DFT results

gallium(III) antimonide-I, under uniaxial strain of +3% in the [001] direction
functional: DFT (PBEsol)
calculated energy gap: 0.00 eV
expt.: unstrained GaSb (sphalerite, F-43m): band gap = 0.72 eV

delafossite copper(I) gallium oxide, +2.4% (0001) biaxial strain
functional: GLLB-SC
calculated energy gap: 1.99 eV
expt.: unstrained CuGaO2 (R-3m): band gap = 2.55 eV (powder, optical absorption)

zinc-blende ZnS (space group F-43m), -1% biaxial strain in the (001) plane
functional: GLLB-SC
calculated energy gap: 3.77 eV
expt.: unstrained ZnS (zincblende, F-43m): band gap = 3.85 eV (19 K, measured value quoted from literature)

B2 PdCu, uniaxial [110] strain of +2%, laterally clamped
functional: r2SCAN meta-GGA
calculated energy gap: 0.00 eV
expt.: unstrained PdCu (Pm-3m): band gap = 0 eV (metallic, no gap)